Simulation summary

With r2SCAN+U, we obtain for spinel cobalt ferrite a largest local moment of 4.00 μ_B, a magnetisation μ_0M of 1.08 T and a magnetic energy difference ΔE = E_other − E_FM (lowest-energy other order) of -93 meV per magnetic atom. As measured, CoFe2O4 (Fd-3m) has a saturation magnetisation of 0.53 T (spinel, 300 K).
Calculations on Tm3Zr [P63/mmc] with r²SCAN (remark: 4f moments left out) yield a largest local moment of 0.61 μ_B, a magnetisation μ_0M of 0.17 T, an absolute spin polarisation at the Fermi level of 48 % and a magnetic energy difference ΔE = E_other − E_FM (lowest-energy other order) of 7 meV per magnetic atom.
With r²SCAN, we obtain for MnNiAl2 [I4/mmm, #139] a largest local moment of 3.03 μ_B, a magnetisation μ_0M of 0.00 T, an absolute spin polarisation at the Fermi level of 0.00 % and a magnetic energy difference ΔE = E_other − E_FM (lowest-energy other order) of -125 meV per magnetic atom. In the lab, Ni0.5Mn0.5Al (alloy, Pm-3m) shows a saturation moment per atom of 0.385 μB (4 K, vibrating sample magnetometry).
Calculations on InV2O6 [Cm, #8] with HSE06 (remark: the magnetic order is undecided) yield a largest local moment of 0.69 μ_B, a magnetisation μ_0M of 0.09 T and a magnetic energy difference ΔE = E_other − E_FM (lowest-energy other order) of 0.0 meV per magnetic atom.
Calculations on BaLaMgRuO6 [R3, #146] with r2SCAN+rVV10 yield a largest local moment of 1.52 μ_B, a magnetisation μ_0M of 0.00 T and a magnetic energy difference ΔE = E_other − E_FM (lowest-energy other order) of -34 meV per magnetic atom.
Calculations on Mn5Co6Ge [Immm] with r²SCAN yield a largest local moment of 3.09 μ_B, a magnetisation μ_0M of 1.78 T, an absolute spin polarisation at the Fermi level of 99 % and a magnetic energy difference ΔE = E_other − E_FM (lowest-energy other order) of 50 meV per magnetic atom.
With r²SCAN, we obtain for Lu3Mn4Ge4 [Immm] a largest local moment of 3.57 μ_B, a magnetisation μ_0M of 0.00 T, an absolute spin polarisation at the Fermi level of 0.00 % and a magnetic energy difference ΔE = E_other − E_FM (lowest-energy other order) of -148.4 meV per magnetic atom.
Calculations on CaV2O(PO4)2 [Pnma, #62] with r2SCAN+U (remark: the magnetic order is undecided) yield a largest local moment of 1.60 μ_B, a magnetisation μ_0M of 0.28 T and a magnetic energy difference ΔE = E_other − E_FM (lowest-energy other order) of 1 meV per magnetic atom.